Simulation summary

hcp Ru (P63/mmc)
functional: r2SCAN+rVV10
N(E) within ~0.2 eV of EF: 0.745 states/eV per atom
average electron speed at the Fermi level: 7.197 10⁵ m/s

trigonal Zr3CN2 (P-3m1), neutral missing N atom (V(N)), 24-atom cell, from the pure elements
functional: PBE
remark: doubtful: it includes the strain energy of another functional's geometry
defect formation energy: 3.2 eV

GeSi3C3Sn (Cm), neutral Si-on-Ge antisite, 32-atom cell, from the pure elements
functional: r2SCAN
defect formation energy: -0.2 eV

NbAs2 (C2/m)
functional: PBE
lattice constant a: 9.430 Å
unit-cell parameter b: 3.411 Å
c lattice constant: 7.860 Å
mass density: 7.324 g cm⁻³
⟨dNN⟩: 2.626 Å
cell angle beta (conventional cell): 119.5 °
experimental value: a = 9.354, b = 3.381, c = 7.799 Å (on the paper's own axes), density = 7.41 g/cm³ (monoclinic)